With DFT-r2SCAN, we obtain for NiIn2GaO6 (P-6m2) an E_f of -1.7 eV per atom.
Calculations on BN2 (Pa-3, #205) with DFT-r2SCAN yield an E_f of 0.5 eV per atom.
With DFT-r2SCAN, we obtain for Zr2Zn (I4/mmm) an E_f of -0.2 eV per atom.
With r2SCAN+rVV10, we obtain for CuMoTe2S6 (P1) an E_f of -0.3 eV per atom.
With r2SCAN+rVV10, we obtain for CsMn2SbBr2 (P-42m, #111) an E_f of -1.0 eV per atom.
With r2SCANh, we obtain for LiMnP (R-3m, #166) an E_f of -0.8 eV per atom.
Calculations on TaTc2O9 (P-3m1) with DFT-r2SCAN yield an E_f of -0.7 eV per atom.
With DFT-r2SCAN, we obtain for Ti3TaFe2Ru6Ge4 (R-3m, #166) an E_f of -0.5 eV per atom.
Calculations on ordered Mg0.125Hg0.5Zn0.375S (P-4, #81) with r2SCAN+rVV10 yield an E_f of -0.7 eV per atom.
Calculations on La2MoO6 (P-6, #174) (spin-unpolarized) with DFT-r2SCAN yield an E_f of -3.0 eV per atom.
Calculations on Cs2Mn4BeP4 (P-4m2, #115) with r2SCAN+rVV10 yield an E_f of -0.5 eV per atom.
Calculations on KTaO3 (Pm-3m, #221) with DFT-r2SCAN yield an E_f of -2.9 eV per atom. When it is measured, the formation enthalpy is -1408 kJ/mol (perovskite, powder, calorimetry).
Calculations on CaSmNiFeO6 (P-1) with r2SCAN+U yield an E_f of -2.4 eV per atom.
Calculations on Ca2CoFe2N3 (Cc, #9) with DFT-r2SCAN yield an E_f of -0.6 eV per atom.
Calculations on Fe3As (P63/mmc, #194) with DFT-PBEsol yield an E_f of 0.0 eV per atom.
With DFT-PBEsol, we obtain for MoCrC2 (Pmm2, #25) an E_f of -0.1 eV per atom.
Calculations on In5Si2 (R-3m) with DFT-r2SCAN yield an E_f of 0.1 eV per atom.
Calculations on V4Si (Cmmm, #65) with DFT-r2SCAN yield an E_f of -0.4 eV per atom.
With r2SCAN+rVV10, we obtain for YBiIn2O6 (P21/m, #11) an E_f of -2.2 eV per atom.
Calculations on GaZrO4 (P-1, #2) with DFT-r2SCAN yield an E_f of -2.7 eV per atom.
Calculations on Pd2Au2MoTe5 (P-1, #2) (spin-unpolarized) with r2SCAN+rVV10 yield an E_f of -0.2 eV per atom.
With r2SCAN+rVV10, we obtain for PdScTe3 (Cm) an E_f of -0.9 eV per atom.
With r2SCAN+U, we obtain for Ni3ZrO5 (P-1, #2) an E_f of -2.1 eV per atom.
Calculations on SrCdFe2O6 (R32, #155) with DFT-r2SCAN yield an E_f of -1.8 eV per atom.
Calculations on CuAl3O5 (P21/c, #14) with DFT-r2SCAN yield an E_f of -2.8 eV per atom.
With r2SCAN+rVV10, we obtain for AgBiRuO4 (P21, #4) an E_f of -1.0 eV per atom.
Calculations on type-I clathrate Ba4Si23 with DFT-r2SCAN yield an E_f of -0.1 eV per atom.
Calculations on ScSn3Bi5 (P3m1, #156) with r2SCAN+rVV10 yield an E_f of -0.1 eV per atom.
With DFT-r2SCAN, we obtain for ScMnB3C (Pbam) an E_f of -0.5 eV per atom.
Calculations on Sr2AlGeRu2O10 (Pc, #7) with r2SCAN+U yield an E_f of -2.2 eV per atom.
With DFT-r2SCAN, we obtain for Sc4Ti2CO3N2 (P-3m1, #164) an E_f of -2.5 eV per atom.
Calculations on Li4Zn7CoMo8Re4O48 (R3m) with r2SCAN+U yield an E_f of -1.8 eV per atom.